1. GaGd3O6 (space group Cmc21): r2SCAN average linear TEC at T = 100 K 3.9 ×10⁻⁶ K⁻¹, average linear TEC at T = 200 K 6.9 ×10⁻⁶ K⁻¹, average linear TEC at room temperature 8.2 ×10⁻⁶ K⁻¹, average linear TEC at T = 400 K 8.9 ×10⁻⁶ K⁻¹, average linear TEC at T = 500 K 9.2 ×10⁻⁶ K⁻¹, average linear TEC at T = 700 K 9.5 ×10⁻⁶ K⁻¹ [measured: linear thermal expansion coefficient = 9.76 10⁻⁶/K (polycrystal, 298 to 1273 K, high-temperature X-ray diffraction)]
2. Ag3Ga2AlSe6 (space group I-4): r2SCAN average linear TEC at T = 1000 K 6.8 ×10⁻⁶ K⁻¹, average linear TEC at T = 1300 K 6.9 ×10⁻⁶ K⁻¹
3. Zr7Ca2O16 (space group R-3): r2SCAN average linear TEC at T = 1000 K 9.8 ×10⁻⁶ K⁻¹, average linear TEC at T = 1300 K 9.9 ×10⁻⁶ K⁻¹
4. cubic La2O3 (space group Ia-3): r2SCAN average linear TEC at T = 100 K 3.3 ×10⁻⁶ K⁻¹, average linear TEC at T = 200 K 6.4 ×10⁻⁶ K⁻¹, average linear TEC at room temperature 7.5 ×10⁻⁶ K⁻¹, average linear TEC at T = 400 K 8.0 ×10⁻⁶ K⁻¹, average linear TEC at T = 500 K 8.3 ×10⁻⁶ K⁻¹, average linear TEC at T = 700 K 8.5 ×10⁻⁶ K⁻¹ [measured: La2O3 (P-3m1): linear thermal expansion coefficient = 12 10⁻⁶/K (298 to 1273 K)]
5. zinc-blende ZnSe (space group F-43m): r2SCAN average linear TEC at T = 1000 K 8.5 ×10⁻⁶ K⁻¹, average linear TEC at T = 1300 K 8.5 ×10⁻⁶ K⁻¹
6. TiTa3C4 (space group Pm-3m): r2SCAN average linear TEC at T = 1000 K 7.3 ×10⁻⁶ K⁻¹, average linear TEC at T = 1300 K 7.4 ×10⁻⁶ K⁻¹
7. delafossite AlAgO2 (space group R-3m): r2SCAN average linear TEC at T = 100 K 2.4 ×10⁻⁶ K⁻¹, average linear TEC at T = 200 K 5.4 ×10⁻⁶ K⁻¹, average linear TEC at room temperature 7.2 ×10⁻⁶ K⁻¹, average linear TEC at T = 400 K 8.2 ×10⁻⁶ K⁻¹, average linear TEC at T = 500 K 8.7 ×10⁻⁶ K⁻¹, average linear TEC at T = 700 K 9.2 ×10⁻⁶ K⁻¹
8. 4H-Ge: r2SCAN average linear TEC at T = 1000 K 7.3 ×10⁻⁶ K⁻¹, average linear TEC at T = 1300 K 7.4 ×10⁻⁶ K⁻¹
9. InCo2Zr2 (space group P4/mbm): r2SCAN average linear TEC at T = 1000 K 9.9 ×10⁻⁶ K⁻¹, average linear TEC at T = 1300 K 10.0 ×10⁻⁶ K⁻¹
10. MoVO5 (space group P4/n): r2SCAN+U+rVV10 average linear TEC at T = 100 K 12.4 ×10⁻⁶ K⁻¹, average linear TEC at T = 200 K 18.4 ×10⁻⁶ K⁻¹, average linear TEC at room temperature 20.0 ×10⁻⁶ K⁻¹
11. Mo (space group Im-3m): r2SCAN average linear TEC at T = 100 K 2.9 ×10⁻⁶ K⁻¹, average linear TEC at T = 200 K 4.6 ×10⁻⁶ K⁻¹, average linear TEC at room temperature 5.1 ×10⁻⁶ K⁻¹, average linear TEC at T = 400 K 5.2 ×10⁻⁶ K⁻¹, average linear TEC at T = 500 K 5.3 ×10⁻⁶ K⁻¹, average linear TEC at T = 700 K 5.4 ×10⁻⁶ K⁻¹ [measured: linear thermal expansion coefficient = 4.9 10⁻⁶/K (fibre)]
12. ZnBa2O3 (space group C2/c): r2SCAN average linear TEC at T = 100 K 8.3 ×10⁻⁶ K⁻¹, average linear TEC at T = 200 K 11.7 ×10⁻⁶ K⁻¹, average linear TEC at room temperature 13.0 ×10⁻⁶ K⁻¹, average linear TEC at T = 400 K 13.5 ×10⁻⁶ K⁻¹, average linear TEC at T = 500 K 13.8 ×10⁻⁶ K⁻¹, average linear TEC at T = 700 K 14.1 ×10⁻⁶ K⁻¹
13. Fe3GaGe2 (space group P6/mmm): r2SCAN average linear TEC at T = 1000 K 12.6 ×10⁻⁶ K⁻¹, average linear TEC at T = 1300 K 12.8 ×10⁻⁶ K⁻¹
14. PtNi3Si4 (space group P21/m): r2SCAN average linear TEC at T = 1000 K 10.7 ×10⁻⁶ K⁻¹
15. luzonite-type Ga3InP4 (space group P-43m): r2SCAN average linear TEC at T = 100 K 1.6 ×10⁻⁶ K⁻¹, average linear TEC at T = 200 K 4.3 ×10⁻⁶ K⁻¹, average linear TEC at room temperature 5.4 ×10⁻⁶ K⁻¹, average linear TEC at T = 400 K 5.9 ×10⁻⁶ K⁻¹, average linear TEC at T = 500 K 6.1 ×10⁻⁶ K⁻¹, average linear TEC at T = 700 K 6.3 ×10⁻⁶ K⁻¹
16. orthorhombic VGdO3: r2SCAN+U average linear TEC at T = 100 K 2.8 ×10⁻⁶ K⁻¹, average linear TEC at T = 200 K 5.6 ×10⁻⁶ K⁻¹, average linear TEC at room temperature 7.1 ×10⁻⁶ K⁻¹, average linear TEC at T = 400 K 7.8 ×10⁻⁶ K⁻¹, average linear TEC at T = 500 K 8.2 ×10⁻⁶ K⁻¹, average linear TEC at T = 700 K 8.6 ×10⁻⁶ K⁻¹
17. CuBe2GaSe4 (space group I-42m): r2SCAN average linear TEC at T = 1000 K 10.3 ×10⁻⁶ K⁻¹, average linear TEC at T = 1300 K 10.3 ×10⁻⁶ K⁻¹
18. MgO2 (space group Pa-3): r2SCAN average linear TEC at T = 100 K 1.7 ×10⁻⁶ K⁻¹, average linear TEC at T = 200 K 6.3 ×10⁻⁶ K⁻¹, average linear TEC at room temperature 8.8 ×10⁻⁶ K⁻¹, average linear TEC at T = 400 K 10.0 ×10⁻⁶ K⁻¹, average linear TEC at T = 500 K 10.7 ×10⁻⁶ K⁻¹, average linear TEC at T = 700 K 11.4 ×10⁻⁶ K⁻¹
19. beta1-Ni3Si: r2SCAN average linear TEC at T = 1000 K 12.5 ×10⁻⁶ K⁻¹, average linear TEC at T = 1300 K 12.6 ×10⁻⁶ K⁻¹
20. infinite-layer CuCaO2: r2SCAN average linear TEC at T = 100 K 6.3 ×10⁻⁶ K⁻¹, average linear TEC at T = 200 K 11.6 ×10⁻⁶ K⁻¹, average linear TEC at room temperature 13.6 ×10⁻⁶ K⁻¹, average linear TEC at T = 400 K 14.6 ×10⁻⁶ K⁻¹, average linear TEC at T = 500 K 15.0 ×10⁻⁶ K⁻¹, average linear TEC at T = 700 K 15.5 ×10⁻⁶ K⁻¹
21. V2Mg3O8 (space group Cmce): r2SCAN average linear TEC at T = 1000 K 10.7 ×10⁻⁶ K⁻¹
22. L12 Pd3Fe: r2SCAN average linear TEC at T = 1000 K 13.8 ×10⁻⁶ K⁻¹, average linear TEC at T = 1300 K 13.8 ×10⁻⁶ K⁻¹
23. pyrochlore-type In2Si2O7: r2SCAN average linear TEC at T = 100 K 3.5 ×10⁻⁶ K⁻¹, average linear TEC at T = 200 K 5.9 ×10⁻⁶ K⁻¹, average linear TEC at room temperature 7.5 ×10⁻⁶ K⁻¹, average linear TEC at T = 400 K 8.4 ×10⁻⁶ K⁻¹, average linear TEC at T = 500 K 8.9 ×10⁻⁶ K⁻¹, average linear TEC at T = 700 K 9.5 ×10⁻⁶ K⁻¹
24. calcite-type ScBO3 (space group R-3c): r2SCAN average linear TEC at T = 1000 K 7.1 ×10⁻⁶ K⁻¹, average linear TEC at T = 1300 K 7.2 ×10⁻⁶ K⁻¹
25. In3Au3Sr (space group Pmmn): r2SCAN average linear TEC at T = 100 K 15.8 ×10⁻⁶ K⁻¹, average linear TEC at T = 200 K 17.7 ×10⁻⁶ K⁻¹, average linear TEC at room temperature 18.2 ×10⁻⁶ K⁻¹, average linear TEC at T = 400 K 18.3 ×10⁻⁶ K⁻¹, average linear TEC at T = 500 K 18.4 ×10⁻⁶ K⁻¹, average linear TEC at T = 700 K 18.5 ×10⁻⁶ K⁻¹
26. CaNbO3 (space group Pnma): r2SCAN average linear TEC at T = 100 K 3.6 ×10⁻⁶ K⁻¹, average linear TEC at T = 200 K 6.8 ×10⁻⁶ K⁻¹, average linear TEC at room temperature 8.3 ×10⁻⁶ K⁻¹, average linear TEC at T = 400 K 9.0 ×10⁻⁶ K⁻¹, average linear TEC at T = 500 K 9.4 ×10⁻⁶ K⁻¹, average linear TEC at T = 700 K 9.8 ×10⁻⁶ K⁻¹
27. Nb5B6 (space group Cmmm): r2SCAN average linear TEC at T = 1000 K 7.1 ×10⁻⁶ K⁻¹, average linear TEC at T = 1300 K 7.3 ×10⁻⁶ K⁻¹
28. SrSi2O5 (space group Cmce): r2SCAN average linear TEC at T = 100 K 5.1 ×10⁻⁶ K⁻¹, average linear TEC at T = 200 K 8.1 ×10⁻⁶ K⁻¹, average linear TEC at room temperature 9.6 ×10⁻⁶ K⁻¹, average linear TEC at T = 400 K 10.5 ×10⁻⁶ K⁻¹, average linear TEC at T = 500 K 11.0 ×10⁻⁶ K⁻¹, average linear TEC at T = 700 K 11.5 ×10⁻⁶ K⁻¹
29. 211 MAX phase AlNb2C: r2SCAN average linear TEC at T = 100 K 2.8 ×10⁻⁶ K⁻¹, average linear TEC at T = 200 K 5.3 ×10⁻⁶ K⁻¹, average linear TEC at room temperature 6.4 ×10⁻⁶ K⁻¹, average linear TEC at T = 400 K 6.9 ×10⁻⁶ K⁻¹, average linear TEC at T = 500 K 7.2 ×10⁻⁶ K⁻¹, average linear TEC at T = 700 K 7.5 ×10⁻⁶ K⁻¹ [measured: linear thermal expansion coefficient = 8.7 10⁻⁶/K (211 MAX phase, polycrystal, dilatometry)]
30. 211 MAX phase AlCr2C: r2SCAN average linear TEC at T = 100 K 3.3 ×10⁻⁶ K⁻¹, average linear TEC at T = 200 K 7.4 ×10⁻⁶ K⁻¹, average linear TEC at room temperature 9.4 ×10⁻⁶ K⁻¹, average linear TEC at T = 400 K 10.3 ×10⁻⁶ K⁻¹, average linear TEC at T = 500 K 10.9 ×10⁻⁶ K⁻¹, average linear TEC at T = 700 K 11.4 ×10⁻⁶ K⁻¹ [measured: linear thermal expansion coefficient = 12.8 10⁻⁶/K (211 MAX phase, polycrystal, dilatometry)]
31. AuLaSb (space group P63/mmc): r2SCAN+rVV10 average linear TEC at T = 1000 K 13.0 ×10⁻⁶ K⁻¹
32. HfGe (space group Fm-3m): r2SCAN average linear TEC at T = 100 K 5.2 ×10⁻⁶ K⁻¹, average linear TEC at T = 200 K 7.2 ×10⁻⁶ K⁻¹, average linear TEC at room temperature 7.7 ×10⁻⁶ K⁻¹, average linear TEC at T = 400 K 7.9 ×10⁻⁶ K⁻¹, average linear TEC at T = 500 K 8.0 ×10⁻⁶ K⁻¹, average linear TEC at T = 700 K 8.1 ×10⁻⁶ K⁻¹